Computed values

When AlB2 (P6/mmm) (+2.25% biaxial strain in the (10-10) plane, other dimensions held) is calculated with PBEsol (remark: without LO-TO splitting), the highest zone-center phonon frequency is 962 cm⁻¹. In experiments on unstrained AlB2 (hexagonal AlB2-type, P6/mmm), the highest zone-centre phonon is 980 cm⁻¹ (Raman scattering).
We ran PBEsol+SOC on InGaN2 (P3m1) and found that its mean electron effective mass is 0.05 electron masses.
We ran HSE06@PBE on AlO6Pb2Ta (P4/mmm) and found that its calculated band gap is 3.00 eV.
We ran PBE on Ga5Lu3Ni (P-62m) and found that its volume is 18.5 Å³ per atom.
When AlGaO3 (R-3c) (on the lattice of InAlO3) is calculated with PBE, the calculated smallest direct gap is 2.047 eV. Experiment gives AlGaO3 (alloy, R-3c) a band gap of 6.45 eV (film, XPS energy-loss onset).
We ran WC on L12 FePd3 (-2.4% biaxial strain in the (001) plane) and found that its density of states within about 0.2 eV of the Fermi level is 0.817 states/eV per atom, its mean Fermi velocity is 3.139 10⁵ m/s, its spin polarisation near the Fermi level is -46.25 % and its largest spin moment on one atom is 3.301 μB. Experiment gives unstrained FePd3 (AuCu3 type, Pm-3m) an ordered moment of 2.73 μB (for Fe, literature value, atomic order possibly incomplete).
When Pt2Si2VZr (Pmn21) (spins ferromagnetic) is calculated with LDA, the net magnetic moment is 0.15 μB per atom.
When Sn2SiGeO8 (P1) (+1.6% biaxial strain in the (010) plane, other dimensions held) is calculated with r²SCAN, the energy relative to the unstrained cell is 1.620 meV/atom and the mean in-plane stress, positive in tension is 0.889 GPa.
When CMoSiZr (R3m) is calculated with PET-OMat-S (machine-learned potential), the bulk modulus is 164 GPa.
When a two-dimensional crystal of MgP2S6Sn is calculated with GLLB-SC, the mean electron effective mass is 0.66 electron masses.
We ran PW91 on CsCl-type RuSi (Pm-3m) (remark: without LO-TO splitting) and found that its highest zone-center phonon frequency is 211 cm⁻¹.
When FeIr3Sn4 (R3) is calculated with MACE-MPA-0 (machine-learned potential) (remark: not the ground state), the volume is 17.4 Å³ per atom.
When CCoO2Sr (P4/mmm) is calculated with PBE, the volume is 11.9 Å³ per atom.
We ran PBE0 on ordered MgS0.5Se0.5 (R-3m) and found that its calculated smallest direct gap is 4.467 eV.
When ordered ZnS0.5Se0.5 (P3m1) (+3% biaxial strain in the (0001) plane, other dimensions held) is calculated with PBEsol, the mean distance to the nearest neighbour is 2.393 Å, the shortest distance from Zn to its first shell of neighbours is 2.351 Å and the longest distance from Zn to its first shell of neighbours is 2.478 Å.
We ran PBE on P4ReW (Cm) and found that its formation energy is -0.32 eV per atom.
We ran PBEsol on AuPdSn8 (C222) (-1.6% biaxial strain in the (010) plane) and found that its lattice constant a is 6.352 Å, its lattice constant b is 11.72 Å, its lattice constant c is 6.384 Å, its density is 8.755 g/cm³, its mean distance to the nearest neighbour is 2.783 Å and its shortest distance from Sn to its first shell of neighbours is 2.774 Å.
When Al2InN4Sc (P3m1) (-0.75% biaxial strain in the (11-20) plane) is calculated with GW (G0W0@PBE), the calculated smallest direct gap is 2.656 eV.
When O2Sr (I4/mmm) is calculated with PBE0@PBE, the calculated band gap is 5.61 eV.
We ran PBE+D3(BJ) on Sb2PClI2 (Pmc21) and found that its volume is 29.8 Å³ per atom.
When O6Pb2SnTi (Fm-3m) is calculated with r²SCAN, the volume is 12.9 Å³ per atom.
We ran PW91 on CuInO2 (P4mm) and found that its density of states within about 0.2 eV of the Fermi level is 0.372 states/eV per atom.
When Ge5Si5Ta2W3 (Cm) (-3.6% uniaxial strain along [010]) is calculated with PBEsol, the longest distance from Ta to its first shell of neighbours is 2.751 Å and the mean transverse strain is 0.524 %.
We ran rev-vdW-DF2 on Co3CrSe4Tl2 (P-4m2) (remark: doubtful) and found that its density of states within about 0.2 eV of the Fermi level is 0.516 states/eV per atom, its spin polarisation near the Fermi level is 40.69 % and its largest spin moment on one atom is 2.593 μB.